Calculated properties

Compound, Space group, System, Theory, V/N [Å^3/atom], experiment
vacancy-ordered double perovskite cesium hexabromozirconate, -, -, DFT-r2SCAN, 36.8, -
zinc-blende mercuric telluride, -, +1.2% (001) biaxial strain, SOGGA, 34.3, unstrained HgTe (F-43m): volume 33.50 Å³/atom (diffraction)
KLiMgTe2, Cm, -, vdW-DF-C09, 30.9, -
Ti2RuAl3, P3m1, -, DFT-PBEsol, 15.7, -
Ti3AsN2, P63/mmc, -, DFT-r2SCAN, 11.7, -
AlRhNiZn, Imm2, -, HISS, 12.4, -
Al3GaP2As2, Amm2, -, DFT-PBEsol, 21.6, -
Ca2Sn3Al, Cm, -, HSE12, 26.9, -
HfNb2Au, P4/mmm, -, DFT (LDA), 17.7, -
TiNi6In, P4/mmm, -, BEEF-vdW, 12.6, -
RbCsBr2, R-3m, -, r²SCAN+SOC, 45.1, -
MgAuCuSn, F-43m, -, r²SCAN+rVV10, 17.5, -
NaH3N3C3O3Cl, R3m, -1.5% (0001) biaxial strain, r²SCAN+D4, 12.9, -
NiAs-type aluminium arsenide, -, -, DFT-HSE06, 18.0, AlAs (F-43m): volume 22.67 Å³/atom (diffraction)
CdHg3Zn4Se8, P3m1, -, DFT (LDA), 24.8, -
Na3Sr3AsSb2, P-62m, at 6 GPa, vdW-DF2, 27.7, -
ScInN2, P3m1, -1.5% uniaxial strain along [1-100], MS-B86bl, 15.3, -
FePd3, P4/mmm, -, EAM (force field), 14.0, -
GaAl3N4, Amm2, -, DFT-PBEsol, 10.7, -
ZrAgPdAl, F-43m, -, DFT-r2SCAN, 17.2, -
In2Pb, C2/m, -, SG4, 27.0, -
CaWO4 (calcium tungsten oxide), I41/a, uniaxially strained by -1% along [001], MACE-MPA-0 (machine-learned potential), 13.6, unstrained CaWO4 (I41/a): volume 13.03 Å³/atom (diffraction)
K3Zn2F7, I4/mmm, -, PET-MAD-S 1.6 (machine-learned potential), 14.4, volume 14.54 Å³/atom (diffraction)
Sc2NiAl, Pmm2, -, SCAN+rVV10, 17.5, -
SrAl2Te4, P4/nbm, -1% biaxial strain in the (110) plane, DFT-PBEsol, 31.5, -
CsRb3Te2, P-4m2, -, PET-OMat-S (machine-learned potential), 55.1, -
AgLaSn, P63/mmc, -, DFT-PBEsol, 25.9, -
LaZnGa2, P4/mmm, -, SevenNet-0 (machine-learned potential), 22.3, -
AlGa3Se4F4, P3m1, -, PBEsol+D3, 20.9, -
NaBa2AgBr6, R3, at 1 GPa, SevenNet-0 (machine-learned potential), 33.2, -
VCrIr3Mn3, P-6m2, uniaxially strained by +2% along [11-20], DFT-PBEsol, 12.4, -
LiCu3TiTe4, P-43m, +3% (111) biaxial strain, HSEsol+SOC, 25.2, -